{"compound": "ScRbCs2F6", "space_group": "Fm-3m, no. 225", "method": "HSE06 hybrid DFT", "average volume per atom [Å³/atom]": 21.1}
{"compound": "Bi2Sr2O7", "space_group": "Imma, no. 74", "method": "DFT (PBEsol)", "average volume per atom [Å³/atom]": 15.1}
{"compound": "Al3Cu3Ag2Ni2", "space_group": "Cm, no. 8", "system": "at a pressure of 6 GPa", "method": "r2SCAN meta-GGA", "average volume per atom [Å³/atom]": 13.3}
{"compound": "TaScMg", "space_group": "I4mm, no. 107", "method": "MS2", "average volume per atom [Å³/atom]": 20.6}
{"compound": "Zr3W2C5", "space_group": "R-3m, no. 166", "method": "PET-OMat-S (machine-learned potential)", "average volume per atom [Å³/atom]": 11.9}
{"compound": "orthopyroxene magnesium metagermanate", "system": "-1.5% (001) biaxial strain", "method": "HSE06 hybrid DFT", "average volume per atom [Å³/atom]": 11.1, "lab value": "unstrained MgGeO3 (C2/c): volume = 10.88 Å³/atom (293 K, diffraction)"}
{"compound": "In3GaP2Bi2", "space_group": "Amm2, no. 38", "method": "DFT (PBEsol)", "average volume per atom [Å³/atom]": 29.7}
{"compound": "GaCd3In4Zr8", "space_group": "I4/mmm, no. 139", "system": "uniaxial [001] strain of -1.5%", "method": "r2SCAN meta-GGA", "average volume per atom [Å³/atom]": 21.2}
{"compound": "ordered Sn0.5Ge0.5Se2", "space_group": "P-42c, no. 112", "method": "r2SCAN meta-GGA", "average volume per atom [Å³/atom]": 29.5}
{"compound": "ZrSiO4", "space_group": "I41/amd", "system": "+1% biaxial strain in the (110) plane", "method": "SevenNet-0 (machine-learned potential)", "average volume per atom [Å³/atom]": 11.4, "lab value": "unstrained ZrSiO4 (I41/amd): volume = 10.94 Å³/atom (diffraction)"}
{"compound": "Ag2ScCaGe2", "space_group": "P-3m1, no. 164", "method": "DFT (PBEsol)", "average volume per atom [Å³/atom]": 19.9}
{"compound": "Cs4CrSnBr12", "space_group": "R-3m", "method": "DFT (PBEsol)", "average volume per atom [Å³/atom]": 33.7}
{"compound": "CuFr4Br3", "space_group": "Cmmm, no. 65", "method": "DFT (PBEsol)", "average volume per atom [Å³/atom]": 48.9}
{"compound": "Sn4CuPt3Ba2", "space_group": "P-4m2, no. 115", "system": "uniaxial [001] strain of +4.5%", "method": "r2SCAN meta-GGA", "average volume per atom [Å³/atom]": 24.4}
{"compound": "Al3GaN2P2", "space_group": "P3m1, no. 156", "system": "-1.5% (11-20) biaxial strain", "method": "OFR2", "average volume per atom [Å³/atom]": 15.0}
{"compound": "SnAuSc", "space_group": "P-62m, no. 189", "method": "HSE06 hybrid DFT", "average volume per atom [Å³/atom]": 21.1, "lab value": "SnAuSc (F-43m): volume = 22.04 Å³/atom (diffraction)"}
{"compound": "NbGeO4", "space_group": "Cmmm", "method": "BEEF-vdW", "average volume per atom [Å³/atom]": 11.0}
{"compound": "AgAuZr", "space_group": "I4mm, no. 107", "method": "DFT-LDA", "average volume per atom [Å³/atom]": 17.8}
{"compound": "ScLa4SbSe2", "space_group": "P2/m, no. 10", "method": "SevenNet-l3i5 (machine-learned potential)", "remark": "doubtful: it relaxed to a cell whose proportions differ from the given one's by over 8%", "average volume per atom [Å³/atom]": 32.3}
{"compound": "indium orthoarsenate", "space_group": "C2221, no. 20", "method": "SCAN0", "average volume per atom [Å³/atom]": 14.6}
{"compound": "GaZnLiRh", "space_group": "Pm, no. 6", "system": "uniaxial [001] strain of +2.25%", "method": "r2SCAN meta-GGA", "average volume per atom [Å³/atom]": 13.9}
{"compound": "Sn6Mn", "space_group": "Cmcm, no. 63", "method": "DFT (PBEsol)", "average volume per atom [Å³/atom]": 24.1}
{"compound": "Zr4CN", "space_group": "Cmmm", "method": "r2SCAN meta-GGA", "average volume per atom [Å³/atom]": 16.7}
{"compound": "CuMo", "space_group": "Pmma, no. 51", "method": "r2SCAN+SOC", "average volume per atom [Å³/atom]": 13.6}
{"compound": "BiSn4In4Sb3", "space_group": "Pm, no. 6", "method": "r2SCAN meta-GGA", "average volume per atom [Å³/atom]": 29.8}
{"compound": "AlFeRuCr", "space_group": "F-43m, no. 216", "method": "PET-OMat-S (machine-learned potential)", "average volume per atom [Å³/atom]": 12.4}
{"compound": "C26H28N4O2", "space_group": "P21/c, no. 14", "system": "at a pressure of 1 GPa", "method": "r2SCAN+D3(BJ)", "average volume per atom [Å³/atom]": 8.2, "lab value": "C26H28N4O2 (P21/c) at ambient pressure: volume = 9.32 Å³/atom (243 K, diffraction)"}
{"compound": "InCdCu2Ag2Sc2", "space_group": "P-4m2, no. 115", "method": "DFT-LDA", "average volume per atom [Å³/atom]": 16.7}
{"compound": "AlAuHf2", "space_group": "I4/mmm, no. 139", "method": "DFT-LDA", "average volume per atom [Å³/atom]": 17.9}
{"compound": "Si2C3", "space_group": "Imma, no. 74", "system": "+2.4% (010) biaxial strain", "method": "r2SCAN+D3(BJ)-ATM", "average volume per atom [Å³/atom]": 11.5}
{"compound": "AlZn4Hf5", "space_group": "P4/mmm, no. 123", "method": "OFR2", "average volume per atom [Å³/atom]": 17.5}
{"compound": "AlRh2Nb2Sb", "space_group": "I-42d, no. 122", "method": "HSE06 hybrid DFT", "average volume per atom [Å³/atom]": 18.4}